Calculated properties

1. tetragonal ordered Al2Sb0.5As0.5Bi (space group P-4m2), superlattice, 1/1 stacking: DFT (PBEsol) volume 29 Å³ per atom
2. BaAgBi (space group P63/mmc): PET-OMAD-S (machine-learned potential) elastic constant C44 20.20 GPa, Poisson's ratio (Hill average) 0.239, longitudinal speed of sound in a polycrystal 2.899 km/s, transverse speed of sound in a polycrystal 1.698 km/s, elastic Debye temperature 176.4 K [expt.: Debye temperature 173 K (single crystal, calorimetric, low-temperature Cp/T fit with T^3 and T^5 terms)]
3. niobium disulphide (NbS2), 2D sheet, bilayer, parallel stacking, S over S: PBE+D3(BJ) lattice constant a 3.305 Å, mean distance to the nearest neighbour 2.466 Å, height between the outermost atoms 9.493 Å, spacing of the two layers' centres 6.356 Å
4. trigonal TaTiCN (space group P3m1): DFT (PBE) calculated band gap 0.0 eV
5. orthorhombic ordered InI0.5Br0.5 (space group Amm2), superlattice, 3/3 stacking: DFT (PBEsol) mean electron effective mass 0.24 electron masses
6. YScAlInN4 (space group Pm), 2 + 2 superlattice: DFT (PBEsol) (remark: doubtful: it includes the strain energy of another functional's geometry) formation energy -1.3 eV per atom
7. orthorhombic ordered Cd0.5Hg0.5S0.75Se0.25 (space group Pmm2), superlattice, 2/2 stacking: PET-OMat-S (machine-learned potential) volume 27 Å³ per atom
8. trigonal ordered Al0.5Ga0.5As (space group P3m1), superlattice, 2/2 stacking: GLLB-SC hole mass (harmonic mean over directions) 0.216 m_e
9. triclinic Co2Ir2NiCu3 (space group P1), superlattice, 2/2 stacking: DFT (PBE) net magnetic moment 0.6 μB per atom
10. monoclinic In3Ga3P5As (space group Cm), superlattice, 2/2 stacking: DFT (PBEsol) formation energy -0.3 eV per atom
11. orthorhombic InAlAsBi (space group Pmm2): PET-OMAD-S (machine-learned potential) formation energy -0.1 eV per atom
12. monoclinic HfSnCl8 (space group P2), superlattice, 1/1 stacking: PBE+D3(BJ) volume 27 Å³ per atom